crystal, symmetry, case, functional, remark, result, measured
Br6GeZn, -, two-dimensional (2D) nanosheet, LDA, -, E_vac − E_VBM 6.96 eV, -
Ga2STe, "P-6m2, #187", "+1.5% biaxial strain in (0001), no Poisson relaxation", PBE+D3(BJ), -, minimum optical phonon frequency ω_min at the Γ point (imaginary modes negative) 21.79 cm⁻¹, -
h-scandium nitride, "P63/mmc, #194", wurtzite starting geometry, PBE, -, VRH shear modulus G 70.15 GPa; VRH-averaged elastic modulus E 183.8 GPa; energy difference ΔE vs. the rock salt (B1) structure 100.8 meV/atom; VRH Poisson's ratio 0.310, -
Ga5AlP5As, Cm, +0.5% biaxial strain in the (001) plane, LDA, -, cell volume per atom 20.4 A^3/atom, -
AsIn2P, "R3m, #160", -, PBE, -, transverse elastic wave velocity in the polycrystal 2.367 km/s; θ_D from elastic constants 258.5 K, -
SiGe, Pmm2, +2.4% biaxial strain in the (001) plane, PBE0@PBE, -, computed bandgap energy 1.26 eV, "Si0.5Ge0.5 (alloy, amorphous): optical gap 1.45 eV (film, hydrogenated a-Si,Ge:H, about 50 at.% Ge, glow discharge, Tauc plot)"
GeS2Sn, "R3m, #160", -, PBE, doubtful, computed bandgap energy 0.35 eV, -
Ge2HfO6Ti, "P4/mmm, #123", -, HSE06, -, computed minimum direct energy gap 2.767 eV, -
CoNiSnZn, "P4mm, #99", ε_biax = +1.2% in the (001) plane, PBE, -, electronic density of states near the Fermi level (within about 0.2 eV) 0.555 states/eV per atom; electron spin polarization in an energy window around E_F 8.66 %; highest spin moment of any atom 0.729 μB; elastic strain energy 2.283 meV/atom; average of the two in-plane principal stresses (tension taken as positive) 2.116 GPa, -
Pb2STe, "P4/mmm, #123", -, rSCAN, -, E_form -0.50 eV/atom, -
NiGa2S4, C2/m, +1.5% uniaxial strain along [010], TPSS, -, computed bandgap energy 0.43 eV, "unstrained NiGa2S4 (trigonal layered, P-3m1): optical gap 1.5 eV (single crystal, reflectance with Kramers-Kronig analysis)"
HfO8Sn2Zr, "I-4, #82", -, LDA, -, hole effective mass (harmonic mean over directions) 1.832 m_e, -